First-principles data

rutile MgF2 (space group P42/mnm) / BLYP / elastic modulus C33: 185 GPa / elastic modulus C44: 50.2 GPa / elastic modulus C66: 83.8 GPa [expt.: C33 = 201 GPa (single crystal), C44 = 55.2 GPa (single crystal, 298 K, ultrasonic pulse), C66 = 95.7 GPa (298 K, ultrasonic pulse superposition)]
α-Li2IrO3 (space group C2/m) / RPBE / elastic modulus C33: 174 GPa / elastic modulus C44: 41.7 GPa / elastic modulus C66: 61.5 GPa
eulytite (Bi4Si3O12) / vdW-DF2 / elastic modulus C33: 129 GPa / elastic modulus C44: 45.5 GPa / elastic modulus C66: 45.5 GPa
hcp Os / OFR2 / elastic modulus C33: 880 GPa / elastic modulus C44: 267 GPa / elastic modulus C66: 270 GPa [expt.: C33 = 819.9 GPa (single crystal, 300 K), C44 = 270 GPa (single crystal), C66 = 268 GPa (single crystal)]
bütschliite K2Ca(CO3)2 / rev-vdW-DF2 / elastic modulus C33: 53.2 GPa / elastic modulus C44: 12.6 GPa / elastic modulus C66: 42.8 GPa
Mn3O4 (space group I41/amd) / optB86b-vdW / elastic modulus C33: 150 GPa / elastic modulus C44: 42.0 GPa / elastic modulus C66: 24.0 GPa
chalcopyrite CuGaSe2 / optB88-vdW / elastic modulus C33: 82.8 GPa / elastic modulus C44: 37.5 GPa / elastic modulus C66: 37.9 GPa
AlTi4N3 MAX phase / optB88-vdW / elastic modulus C33: 366 GPa / elastic modulus C44: 158 GPa / elastic modulus C66: 152 GPa
zinc-blende AlAs / PBE0 / elastic modulus C33: 117 GPa / elastic modulus C44: 57.7 GPa / elastic modulus C66: 57.7 GPa [expt.: C44 = 57.2 GPa (zinc blende, 300 K)]
γ-TiAl (space group P4/mmm) / r2SCAN meta-GGA / elastic modulus C33: 170 GPa / elastic modulus C44: 123 GPa / elastic modulus C66: 49.2 GPa
PbAlO(BO3) (space group Pnma) / vdW-DF-cx / elastic modulus C33: 157 GPa / elastic modulus C44: 91.0 GPa / elastic modulus C66: 56.4 GPa
fcc Al / r2SCAN+D3 / elastic modulus C33: 153 GPa / elastic modulus C44: 52.4 GPa / elastic modulus C66: 52.4 GPa [expt.: C44 = 28 GPa (fcc, single crystal, 298 K)]
EuO (space group Fm-3m) / r2SCAN meta-GGA / elastic modulus C33: 217 GPa / elastic modulus C44: 55.5 GPa / elastic modulus C66: 55.5 GPa [expt.: C44 = 54.2 GPa (78 K)]
tetragonal O4 P1 Tb1 (space group I41/amd, tetragonal) / HSE06+D3 / elastic modulus C33: 390 GPa / elastic modulus C44: 77.0 GPa / elastic modulus C66: 15.4 GPa
cubic MnV2O4 / MS2 / elastic modulus C33: 223 GPa / elastic modulus C44: 68.7 GPa / elastic modulus C66: 68.7 GPa
δ-Ni2Si / MS2 / elastic modulus C33: 362 GPa / elastic modulus C44: 56.2 GPa / elastic modulus C66: 72.0 GPa
C15 CaAl2 (space group Fd-3m, cubic) / revPBE / elastic modulus C33: 106 GPa / elastic modulus C44: 38.3 GPa / elastic modulus C66: 38.3 GPa
CsCl-type LaAg (space group Pm-3m, cubic) / r2SCAN+D3 / elastic modulus C33: 74.1 GPa / elastic modulus C44: 24.0 GPa / elastic modulus C66: 24.0 GPa [expt.: C44 = 20.9 GPa (270 K, elastic constant measurement)]
orthorhombic Fe7C3 (space group Pnma, orthorhombic) / PBE+D3 / elastic modulus C33: 448 GPa / elastic modulus C44: 122 GPa / elastic modulus C66: 68.3 GPa
cubic SrTiO3 / revTPSS / elastic modulus C33: 342 GPa / elastic modulus C44: 115 GPa / elastic modulus C66: 115 GPa [expt.: C44 = 125 GPa (cubic perovskite, resonant ultrasound spectroscopy)]
AlB2-type ScB2 (space group P6/mmm, hexagonal) / rVV10 / elastic modulus C33: 369 GPa / elastic modulus C44: 180 GPa / elastic modulus C66: 220 GPa
defect stannite HgIn2Te4 / HSEsol / elastic modulus C33: 40.4 GPa / elastic modulus C44: 19.7 GPa / elastic modulus C66: 27.2 GPa [expt.: C33 = 44.7 GPa (defect stannite, single crystal, 77 K, ultrasonic), C44 = 21.4 GPa (defect stannite, single crystal, 77 K or room temperature, ultrasonic pulse superposition), C66 = 24.1 GPa (defect stannite, single crystal, ultrasonic pulse superposition)]
Mg3Al2Si3O12 (space group Ia-3d) / vdW-DF3-opt2 / elastic modulus C33: 285 GPa / elastic modulus C44: 86.8 GPa / elastic modulus C66: 86.8 GPa [expt.: C44 = 91.6 GPa (pyrope, garnet, single crystal, 298 K)]
monoclinic MgWO4 / PBE+U / elastic modulus C33: 270 GPa / elastic modulus C44: 70.1 GPa / elastic modulus C66: 40.1 GPa
perovskite KNiF3 (space group Pm-3m) / LAK / elastic modulus C33: 171 GPa / elastic modulus C44: 38.8 GPa / elastic modulus C66: 38.8 GPa
Rb2CuCl4 (space group Cmce) / vdW-DF2 / elastic modulus C33: 27.3 GPa / elastic modulus C44: 12.1 GPa / elastic modulus C66: 4.4 GPa
cubic Cl1 Na1 O3 (space group P213, cubic) / AM05 / elastic modulus C33: 39.8 GPa / elastic modulus C44: 10.8 GPa / elastic modulus C66: 10.8 GPa [expt.: C44 = 11.6 GPa (cubic, single crystal, 298 K)]
orthorhombic B2 Bi2 O7 Zn1 (space group Pba2, orthorhombic) / r2SCAN meta-GGA / elastic modulus C33: 180 GPa / elastic modulus C44: 58.8 GPa / elastic modulus C66: 48.6 GPa
α-AgGaO2 / DFT (PBE) / elastic modulus C33: 382 GPa / elastic modulus C44: 17.3 GPa / elastic modulus C66: 69.1 GPa
B1 CaTe / BLYP / elastic modulus C33: 70.7 GPa / elastic modulus C44: 19.5 GPa / elastic modulus C66: 19.5 GPa